## BaVAsO6 (P312), neutral O vacancy, 27-atom cell
DD-r2SCANH results
remark: doubtful
theoretical maximum gap around the Fermi energy: 3.028 eV

## zinc-blende ZnO, arsenic substitutional on oxygen, 1-in-16 replacement
HSE06 results
remark: doubtful
theoretical maximum gap around the Fermi energy: 0.931 eV
measured: undoped ZnO (zinc blende, F-43m): band gap = 3.27 eV

## HfS3 (P21/m), Te substituting for S (site 3 of 3), 1 in 24
HSE06+D3(BJ) results
theoretical maximum gap around the Fermi energy: 1.540 eV
theoretical ε(lowest unoccupied) − ε(highest occupied): 1.540 eV
measured: undoped HfS3 (monoclinic P2_1/m, P21/m): band gap = 2.45 eV (single crystal, UV-VIS absorption)

## CsMgAgSe2 (C2/m, No. 12), neutral magnesium vacancy, supercell size: 30 atoms
HSE06 results
theoretical maximum gap around the Fermi energy: 2.240 eV
theoretical ε(lowest unoccupied) − ε(highest occupied): 2.240 eV

## Ba2TiSnO6 (Amm2)
r2SCAN+rVV10 results
theoretical maximum gap around the Fermi energy: 2.912 eV
theoretical ε(lowest unoccupied) − ε(highest occupied): 2.912 eV

## AgNCO (Cmcm), Zn substituting for Ag, 12.5% Zn
HSE06+D3(BJ) results
theoretical maximum gap around the Fermi energy: 2.640 eV
theoretical ε(lowest unoccupied) − ε(highest occupied): 0.000 eV
measured: undoped AgNCO (Cmcm): optical gap = 4.0 eV (optical)

## CsGeO6I (P312), neutral I interstitial, 27-atom cell
TASK results
remark: doubtful
theoretical maximum gap around the Fermi energy: 2.510 eV

## Bi4V2O11 (P-1, No. 2), neutral vanadium antisite on the bismuth site (site 2 of 2), supercell size: 34 atoms
HSE06 results
theoretical maximum gap around the Fermi energy: 2.912 eV
theoretical ε(lowest unoccupied) − ε(highest occupied): 2.912 eV
net magnetic moment of the simulation cell (spin only): 2 μB